* PdMo3 (space group #221): MACE-MPA-0 (machine-learned potential) volume 15.6 Å³ per atom
* Ni2PdPt (space group #8), ferromagnetic order: DFT (LDA) volume 12.3 Å³ per atom
* ordered TlAlS0.5Se1.5 (space group #156), ε_[1-100] = -1.6%, uniaxial: PBE+D3(BJ) volume 26.0 Å³ per atom
* ZnRu2Sr6O12 (space group #12), +2.4% equibiaxial strain in (001): PET-OMAD-S+D3(BJ) (machine-learned potential) volume 13.6 Å³ per atom
* NiIrSi4 (space group #123): LAK volume 14.3 Å³ per atom
* InAl5P2As4 (space group Pmm2), -2.4% biaxial strain in the (010) plane: GFN1-xTB (tight binding) volume 21.7 Å³ per atom
* Mo2W (space group #69): MACE-MPA-0 (machine-learned potential) volume 15.8 Å³ per atom
* ZrSi2O6 (space group #5): PET-OMat-S (machine-learned potential) volume 16.4 Å³ per atom
* double perovskite WCa3O6, +1.6% equibiaxial strain in (001): SevenNet-l3i5 (machine-learned potential) volume 13.6 Å³ per atom [experiment: unstrained WCa3O6 (P21/c): volume 12.91 Å³/atom (diffraction)]
* rhombohedral Bi (space group R-3m): DFT (LDA) volume 33.8 Å³ per atom [experiment: volume 35.38 Å³/atom (diffraction)]
* ordered In0.4Ga0.6As (space group #160): DFT (PBEsol) volume 24.9 Å³ per atom
* CsCl-type YZn: DFT (PBE) volume 22.9 Å³ per atom [experiment: volume 22.56 Å³/atom (diffraction)]
* ordered W0.25Mo0.75S1.75Te0.25 (space group #156): MACE-MPA-0+D3(BJ) (machine-learned potential) volume 18.4 Å³ per atom
* Cd3SSe2 (space group #119): DFT (PBE) volume 28.5 Å³ per atom
* AgPdGa6 (space group P4/mmm): DFT (PBE) volume 19.0 Å³ per atom
* MoNbS3Se (space group #156), at a pressure of 3 GPa: DFT (LDA) volume 17.4 Å³ per atom
* Sn3Co7Ag2 (space group #156): MACE-MPA-0 (machine-learned potential) volume 14.6 Å³ per atom
* pyrochlore Sc2Si2O7, at a pressure of 6 GPa: CHGNet 0.3.0 (machine-learned potential) volume 9.1 Å³ per atom [experiment: Sc2Si2O7 (C2/m) at ambient pressure: volume 11.47 Å³/atom (diffraction)]
* Li3AsTe4 (space group #121): DFT (PBE) volume 31.0 Å³ per atom
* ordered Hg0.5Zn0.5S (space group #186): DFT (r2SCAN) volume 22.6 Å³ per atom
* V2Cu3Sb4 (space group #194), ε_[1-100] = -0.75%, uniaxial: SevenNet-0 (machine-learned potential) volume 18.8 Å³ per atom
* NiCoSi2 (space group #31), +1% equibiaxial strain in (001): DFT (LDA) volume 11.5 Å³ per atom
* ordered Hf0.5Ti0.5O2 (space group #7): DFT (PBEsol) volume 10.5 Å³ per atom
* ordered Sc0.75In0.25N (space group #139): PET-OMat-S (machine-learned potential) volume 11.9 Å³ per atom
* ZrCe (space group #166): PET-OMat-S (machine-learned potential) volume 25.6 Å³ per atom
* monoclinic Li2ZrO3 (space group C2/c), -1% biaxial strain in the (001) plane: MACE-MPA-0 (machine-learned potential) volume 10.3 Å³ per atom
* La4SbBi3 (space group Pm-3m): PET-MAD-S 1.6 (machine-learned potential) volume 36.4 Å³ per atom
* ordered W0.5Mo0.5N (space group #25), ε_[100] = +1.5%, uniaxial: SevenNet-0 (machine-learned potential) volume 10.4 Å³ per atom
* KLaSn2O6 (space group P4/mmm): DFT (LDA) volume 13.1 Å³ per atom
* CrBaS2 (space group #129): PET-OMat-S (machine-learned potential) volume 24.6 Å³ per atom
* TaNb3C2N2 (space group Pmm2): DFT (PBE) volume 11.0 Å³ per atom
* LaB3O6 (space group C2): MACE-MPA-0 (machine-learned potential) volume 12.3 Å³ per atom [experiment: LaB3O6 (C2/c): volume 10.53 Å³/atom (diffraction)]